Compound & Space group & System & measured & Functional & Remark & Result \\
\hline
hexagonal La$_{2}$NF$_{2}$Br & P-6m2 & - & - & HSE06@PBE & doubtful & calculated lowest direct bandgap 4.849 eV \\
monoclinic ordered Ta$_{0.4}$Nb$_{0.6}$As & C2/m & - & - & PET-OMat-S (machine-learned potential) & - & volume per atom 19.0 Å^3/atom \\
2H-niobium diselenide & - & under biaxial strain of -1% in the (0001) plane & - & r²SCAN+D3(BJ) & - & DOS within ~0.2 eV of E$_{F}$ 0.851 states/eV per atom; E$_{strain}$ 2.902 meV/atom; average in-plane normal stress (+ tensile, − compressive) -2.065 GPa \\
tetragonal InGaLa$_{2}$O$_{6}$ & P4/mmm & - & - & DFT (LDA) & doubtful & harmonic mean of the directional hole effective masses 0.601 m_e \\
hexagonal ordered Si$_{0.5}$Ge$_{0.5}$ & P-6m2 & under biaxial strain of +0.8% in the (10-10) plane & - & DFT-PBE & - & lowest zone-center optical phonon frequency (negative if imaginary) 52.80 cm^-1 \\
tetragonal WKCsF$_{6}$ & P4$_{2}$/mmc & - & - & PET-MAD-S 1.6 (machine-learned potential) & - & formation energy -2.81 eV atom⁻¹ \\
tetragonal NaAuF$_{4}$ (sodium tetrafluoroaurate) & I4/mcm & - & - & HSE06@PBE & - & calculated energy band gap 4.11 eV \\
tetragonal Al$_{4}$Sr & I4/mmm & under biaxial strain of +1.5% in the (110) plane & - & revPBE & - & DOS within ~0.2 eV of E$_{F}$ 0.268 states/eV per atom \\
tetragonal PbCl$_{2}$ (lead chloride) & P4$_{2}$/mnm & - & PbCl2 (Pnma): electronic permittivity 4.5 (square of refractive index), refractive index 2.199 (298 K) & DFT-PBE & - & mean high-frequency relative permittivity 4.015; directionally averaged long-wavelength refractive index 2.004; signed birefringence (n$_{ε}$ − n$_{ω}$) 0.050 \\
cubic Ag$_{4}$Zn$_{3}$Sc & Im-3m & - & - & vdW-DF2 & - & density of states at the Fermi energy 0.541 states/eV per atom \\
barium calcium tin oxide (BaCaSn$_{2}$O$_{6}$) & P4/mmm & - & - & DFT-PBE & without LO-TO splitting & highest phonon wavenumber at q = 0 (without LO–TO splitting) 757 cm^-1 \\
B2 rhodium aluminide & Pm-3m & - & formation enthalpy -212.7 kJ/mol, or -1.102 eV/atom (powder, direct synthesis calorimetry) & DFT-PBEsol & - & formation energy -1.09 eV atom⁻¹ \\
orthorhombic SnCs$_{2}$Br$_{3}$I$_{3}$ & Fmm2 & under +1.5% shear between [001] and [010] & - & DFT-PBEsol & - & E$_{strain}$ 0.189 meV/atom; tangential stress 0.103 GPa \\
trigonal SnCu$_{2}$Ag & P3m1 & - & - & DFT-PBEsol & - & volume per atom 16.3 Å^3/atom \\
wurtzite cadmium selenide & - & - & C33 83.55 GPa (hexagonal, single crystal, 298 K), C44 13.2 GPa, Poisson's ratio 0.37, longitudinal speed of sound 3.57 km/s (single crystal, low temperature, resonant Brillouin scattering), transverse speed of sound 1.622 km/s (polycrystal, 295 K, ultrasonic pulse-echo), Debye temperature 181.7 K (at 0 K) & AM05 & - & elastic stiffness constant C$_{33}$ 78.77 GPa; elastic stiffness constant C$_{44}$ 12.71 GPa; ν$_{H}$ 0.361; aggregate compressional wave velocity V$_{P}$ 3.559 km s⁻¹; aggregate shear-wave velocity V$_{S}$ 1.658 km s⁻¹; Debye characteristic temperature from elastic data 180.8 K \\
orthorhombic Nb$_{2}$TaAsO$_{10}$ & Amm2 & - & - & DFT-PBE & - & calculated lowest direct bandgap 3.103 eV \\
tetragonal MnO$_{2}$ (manganese dioxide) & P4$_{2}$nm & - & - & PBEsol+U & - & conduction-band effective mass 0.52 m_e \\
rhombohedral AlLiPCl & R3m & - & - & DFT-PBEsol & - & volume per atom 22.8 Å^3/atom \\
tetragonal SnIn$_{2}$Ag$_{3}$ & P4/mmm & [100] axis strained uniaxially by +0.75% & - & MACE-MPA-0 (machine-learned potential) & - & volume per atom 21.7 Å^3/atom \\
cubic TiGe & F-43m & fixed PbGe cell & - & DFT-PBEsol & - & ν$_{H}$ 0.291; aggregate compressional wave velocity V$_{P}$ 2.816 km s⁻¹; aggregate shear-wave velocity V$_{S}$ 1.529 km s⁻¹; Debye characteristic temperature from elastic data 159.9 K \\
rhombohedral Co$_{2}$Fe & R3m & - & - & SevenNet-l3i5 (machine-learned potential) & - & volume per atom 11.8 Å^3/atom \\
tetragonal LuTaO$_{4}$ (lutetium tantalate) & P-4m2 & - & - & DFT-PBEsol & doubtful & conduction-band effective mass 0.64 m_e \\
3R-molybdenum disulfide & - & external pressure of 0.5 GPa & - & GW (G0W0@PBE) & - & calculated energy band gap 1.09 eV \\
cubic strontium titanate & Pm-3m & [111] axis strained uniaxially by +1.2% & unstrained SrTiO3 (cubic perovskite, Pm-3m): smallest direct gap 3.75 eV (Γ-Γ) & revPBE & - & calculated lowest direct bandgap 2.244 eV \\